DFT results

Crystal; Symmetry; Case; measured; Functional; Remark; Result
CsCl; P6₃/mmc; -; -; SevenNet-l3i5 (machine-learned potential); -; ΔE relative to the B1 phase 53.17 meV atom⁻¹
La₂O₂Se; P3̄m1; uniaxially strained by -1% along [0001]; -; PBEsol; -; "hole effective mass (harmonic mean over directions) 0.992 m0; strain energy per atom 0.823 meV atom⁻¹; stress along the uniaxial loading direction (positive for tension) -1.290 GPa"
InGa2N3; I-4m2; +2% biaxial strain in the (001) plane; -; GFN1-xTB (tight binding); -; min. optical phonon freq. at Γ (imag. as negative) 89.37 cm⁻¹
Ga₂AlP₂As; P3m1; under an applied pressure of 6 GPa; -; PET-OMat-S (machine-learned potential); -; atomic volume 20.3 A^3/atom
Sc₂In; P6₃/mmc; -; -; WC; -; density of states within about 0.2 eV of the Fermi energy 1.472 states/eV per atom
Ag₃Cu₃Sn₂; Pm; -; -; MACE-MPA-0 (machine-learned potential); -; min. optical phonon freq. at Γ (imag. as negative) 45.50 cm⁻¹
TaWMo₂Se₈; Pmm2; +0.75% isotropic strain within the (010) plane; -; r2SCAN+D3(BJ); -; "a-axis length 3.367 Å; unit-cell edge length b 12.89 Å; c 5.833 Å; mass density 7.798 g cm⁻³; average distance from each atom to its closest neighbor 2.542 Å; distance from tungsten to the closest atom in its first coordination shell 2.537 Å"
ordered Ge₀.₂₅Sn₀.₇₅O₂; P2/m; -; -; PBEsol+U; -; calculated band gap Eg 0.82 eV
TiTaC₂; P4/mmm; -; -; PBEsol; -; "density of states within about 0.2 eV of the Fermi energy 0.295 states/eV per atom; average band velocity magnitude at EF 6.873 10⁵ m/s"
InGa2Sb2As; Imm2; -; -; r2SCAN; doubtful: the gap is so narrow that the bands may be inverted; average electron effective mass 0.02 m0
HfNb₂TiO₈; Cmm2; uniaxially strained by -1.5% along [001]; -; PBEsol; -; "largest local magnetic moment (spin contribution) 0.297 μ_B; strain energy per atom 2.363 meV atom⁻¹; stress along the uniaxial loading direction (positive for tension) -3.972 GPa"
InGa₂AlSb₄; Cm; -; -; PBEsol; -; min. optical phonon freq. at Γ (imag. as negative) 31.54 cm⁻¹
TiZr₂SiO₈; Cmm2; -; -; PBE+U; without LO-TO splitting; highest phonon wavenumber at q = 0 (without LO–TO splitting) 789 cm⁻¹
Li₈HfO₆; R3̄; -2.4% isotropic strain within the (112̄0) plane; -; PBEsol; -; "c 14.98 Å; mass density 4.307 g cm⁻³; average distance from each atom to its closest neighbor 1.905 Å; distance from oxygen to the closest atom in its first coordination shell 1.838 Å; maximum first-shell bond length around oxygen 2.481 Å; out-of-plane strain ε⊥ for the (112̄0) orientation 1.746 %"
FeNi; R3̄m; -; FeNi (P4/mmm): volume = 11.49 Å³/atom (diffraction); PET-OMat-S (machine-learned potential); -; atomic volume 11.2 A^3/atom
BaMgSn2O6; P4/mmm; -; -; MACE-MPA-0 (machine-learned potential); -; min. optical phonon freq. at Γ (imag. as negative) -221.8 cm⁻¹